1. TaMnFeSn (F-43m), (110) face, 8.6 Å film: DFT (PBEsol) theoretical band gap 0.00 eV
2. Sc12GaAl3 (P4/mmm): DFT (PBEsol) density of states within about 0.4 eV of the Fermi energy 1.278 states/eV per atom
3. YScRhNi (F-43m), Sc-site Nb, 1 in 8: mBEEF (remark: doubtful: it includes the strain energy of another functional's geometry) substitution energy 1.49 eV
4. zinc thioindate (R3m): rVV10 atomic volume 23.8 Å³/atom [expt.: volume = 22.90 Å³/atom (diffraction)]